| compound | space group | case | theory | result |
|---|---|---|---|---|
| K5(CN2)2(NH2) | Pccn | - | DFT-HSE06 | calculated VBM–CBM gap 4.41 eV |
| Gd3Sc2Al3O12 | Ia-3d | - | an estimate of Ce³⁺'s light (PBEsol ΔSCF and a learned potential's force constants) | estimated Stokes shift of the Ce³⁺ emission 0.25 eV; estimated bandwidth of each component of the Ce³⁺ emission doublet at 300 K 215 meV |
| Bi2Sc2Hf2N3 | P-3m1 | - | DFT-r2SCAN | K_0 65 GPa |
| MgVO2 | Fd-3m | - | r2SCAN+U | volume per atom 9.7 Å³/atom |
| NiIrGe2 (100) | P21 | no spin | r2SCAN+rVV10 | γ_surf 0.81 J/m2 |
| pyrochlore TlTaO3 | - | - | DFT-PBEsol | rigidity modulus 84 GPa; Young's modulus 211 GPa |
| TaNi | P4/nmm | compare: mixture | DFT (LDA) | DFT-LDA atomic volume 13.71 Å³/atom; formation energy in the local density approximation -0.262 eV atom⁻¹ |
| ScTiO | P4/nmm | - | DFT-r2SCAN | maximum local magnetic moment 0.59 μ_B; volume magnetization μ_0M 0.00 T; abs((N_↑ − N_↓)/(N_↑ + N_↓)) at E_F 0.00 %; magnetic energy difference ΔE = E_other − E_FM (lowest-energy other order) -32 meV per magnetic atom |
| Ge2MoO6 (102) | P42/mnm | - | r2SCAN+U | γ_surf 1.31 J/m2 |
| Pb2(BF4)F3 | R-3m | (11-23) surface | r2SCAN+rVV10 | γ_surf 0.08 J/m2 |
| Cu3Hg2Al2 | I4/mmm | - | DFT-r2SCAN | net magnetic moment μ 0.00 Bohr magnetons per atom |
| Ca2Pt | Pnma | - | DFT-r2SCAN | volume per atom 26.0 Å³/atom |
| In3Al3SiS8 | C2 | - | r2SCAN+rVV10 | mass density 3.32 g cm⁻³; E_hull (compound itself excluded from the hull) 15 meV/atom; E_coh 4.18 eV atom⁻¹ |
| double perovskite Sr2CaWO6 (110) | P21/c | - | DFT-r2SCAN | γ_surf 1.13 J/m2 |
| CsTlP2S6 | Pmmn | - | DFT-HSE06 | calculated VBM–CBM gap 2.86 eV |
| LaAg3Sb2S6 | R3 | - | r2SCAN+rVV10 | mass density 4.58 g cm⁻³; E_hull (compound itself excluded from the hull) 103 meV/atom; E_coh 3.77 eV atom⁻¹ |
| chalcopyrite ZnSiP2 | - | neutral vacancy on the zinc sublattice | r2SCAN+rVV10 | change in total cell magnetization due to one vacancy 1.68 μ_B |
| Li3Hf9N11 | P63mc | - | DFT-r2SCAN | E_form -1.73 eV atom⁻¹ |
| CsK2BiO3 | P213 | - | DFT-HSE06 | volume per atom 23.3 Å³/atom |
| Y7MoSi8O28 | P1 | - | DFT-r2SCAN | volume per atom 12.7 Å³/atom |
| Zr6Hg6C5 | P-6m2 | - | DFT-r2SCAN | E_form -0.64 eV atom⁻¹ |
| Hg4CdTeS4 | I-4 | - | r2SCAN+rVV10 | mass density 7.18 g cm⁻³; E_hull (compound itself excluded from the hull) 39 meV/atom; E_coh 2.21 eV atom⁻¹ |
| Zr32O9N27 | P31m | - | DFT-r2SCAN | E_form -2.17 eV atom⁻¹ |
| La2NS | P63/mmc | (10-12) surface | DFT-r2SCAN | WF 2.25 eV |